Calculated properties

[r2SCAN] Sc₂Fe (space group P1̄): theoretical VBM–CBM gap = 0.0 eV
[r2SCAN] CoAl₃O₆ (space group R3): cell volume per atom = 9 A^3/atom
[r2SCAN] ZrFe₃Co₂ (space group Imm2): net magnetic moment μ = 1.8 Bohr magnetons per atom
[r2SCAN+rVV10] K₂SeAt₆ (space group P4/mnc): ΔEf = -0.6 eV/atom
[r2SCAN] Cs5BiCrO3 (space group Cmcm): cell volume per atom = 38 A^3/atom
[r2SCAN] MnNi2Zn2 (space group R-3m): ρ_calc = 8.28 g/cm3, formation energy with respect to competing phases = 20 meV per atom, DOS(EF) = 0.26 per eV per atom
[r2SCAN+rVV10] YbSBr (space group Pmmn) (remark: the magnetic order is undecided): net magnetic moment μ = 0.0 Bohr magnetons per atom
[r2SCAN] La₃Ru₄Cu₂Ga₉ (space group Cmmm): ΔEf = -0.5 eV/atom
[r2SCAN] Si2B2O7 (space group Cm): ΔEf = -2.8 eV/atom
[PBE] PrMn₂Si₂ (space group I4/mmm) (remark: 4f moments left out): largest atomic magnetic moment = 1.93 μ_B, magnetization = 0.00 T, absolute DOS spin polarization at EF = 0.0 %, E(lowest non-FM order) − E(FM) = -12 meV per magnetic atom
[PBEsol] Cs₂Rb₂KF₅ (space group P4₂/m): ΔEf = -2.7 eV/atom
[r2SCANh] CsInSe₂ (space group Immm): ΔEf = -1.1 eV/atom
[r2SCAN+D4] Li₃MoCl₆ (space group R3m): ΔEf = -1.7 eV/atom
[r2SCAN] Lu₂NiAs₂ (space group P6₃/mmc): net magnetic moment μ = 0.0 Bohr magnetons per atom
[r2SCAN+U+rVV10] NiFeBr₄ (space group P2₁): largest altermagnetic splitting between spin-up and spin-down bands = 0.18 eV, average altermagnetic spin splitting = 0.010 eV, energy of the lowest non-altermagnetic order relative to the lowest altermagnetic order = 0.9 meV per magnetic atom
[r2SCAN+U] FeVO4 (space group P31c): net magnetic moment μ = 0.0 Bohr magnetons per atom
[r2SCAN+U] NiPd₂Cl₆ (space group C2/m): net magnetic moment μ = 0.0 Bohr magnetons per atom
[r2SCAN] EuSc₃O₅ (space group Cmcm): ρ_calc = 5.54 g/cm3, formation energy with respect to competing phases = 38 meV per atom, cohesive energy (E_coh) = 6.69 eV/atom, DOS(EF) = 0.17 per eV per atom
[HSE06] NaHS (space group P2₁3): theoretical minimum direct band gap = 4.54 eV
[r2SCAN+rVV10] LiCaCo(OH)₆ (space group R3): ρ_calc = 2.88 g/cm3, formation energy with respect to competing phases = 27 meV per atom, cohesive energy (E_coh) = 4.23 eV/atom
[r2SCAN+U] K₂MnCrO₄ (space group I4̄): ΔEf = -2.0 eV/atom
[r2SCAN] TiGaGe (space group I4₁/amd): net magnetic moment μ = 0.0 Bohr magnetons per atom
[optB86b-vdW] MgHfPt₂Sb₂ (space group I4̄2d): theoretical VBM–CBM gap = 0.0 eV
[HSE06] AgUF₆ (space group P4₂/mcm): theoretical minimum direct band gap = 3.64 eV, ρ_calc = 6.06 g/cm3
[r2SCAN+U+rVV10] K2MnCl6 (space group Fm-3m): incompressibility = 22 GPa
[r2SCAN] YMgTl (space group P6₃mc): incompressibility = 55 GPa
[r2SCAN] Mg2CoH5 (space group I4/mmm): ρ_calc = 2.96 g/cm3, formation energy with respect to competing phases = 42 meV per atom, cohesive energy (E_coh) = 2.74 eV/atom, DOS(EF) = 0.07 per eV per atom [experiment: Mg2CoH5 (P4/nmm): density = 2.882 g/cm³]
[an optimally tuned hybrid with spin-orbit coupling] Ca2CuO2Cl (space group R-3m): theoretical VBM–CBM gap = 5.1 eV
[r2SCAN+D4] Ga(BH₄)Cl₂ (space group P2₁/m): net magnetic moment μ = 0.0 Bohr magnetons per atom
[PBE] BaAu2 (space group Fd-3m): cell volume per atom = 26 A^3/atom [experiment: BaAu2 (P6/mmm): volume = 27.44 Å³/atom (diffraction)]
[r2SCAN+U] Cs₂FeCrCl₆ (space group C2/m): ΔEf = -1.7 eV/atom
[r2SCAN] CoNi₃Si₂ (space group P3̄m1): ρ_calc = 7.58 g/cm3, formation energy with respect to competing phases = 54 meV per atom, cohesive energy (E_coh) = 5.09 eV/atom, DOS(EF) = 0.43 per eV per atom